First-principles data

When ordered CdSe₀.₅S₀.₅ (P3m1) is calculated with HSE06+D3, the cell volume per atom is 26.1 Å^3/atom. When ordered Zr₄.₅Ti₀.₅In (Pmmm) is calculated with r2SCAN, the net magnetization is 0.00 μB per atom. We ran r2SCAN+rVV10 on Ta₆Cd₃O₁₁ (P3̄m1) and found that its shear elastic modulus is 69 GPa and its modulus of elasticity in tension is 184 GPa. We ran r2SCAN on La₃As₂Te(131) surface (C2/m) and found that its surface energy σ is 0.57 J/m². We ran r2SCAN+rVV10, for the best-conducting or the mean polarisation on In₃Ba₁₂O₄ (Im3̄) (remark: above a zero of ε1 at 0.37 eV that is too damped to count) and found that its lowest plasmon energy (best-conducting or mean polarization) is 5.99 eV. When FeCsF₃ (C2/c) is calculated with r2SCAN+U, the cell volume per atom is 16.3 Å^3/atom. In experiments on FeCsF3 (P63/mmc), the volume is 16.31 Å³/atom (diffraction). We ran HSE06 on YCu2ScTe4 (P2/m) and found that its theoretical band gap is 0.93 eV. When HgAg₂GeSe₄ (I4̄) is calculated with HSE06, the theoretical band gap is 0.79 eV.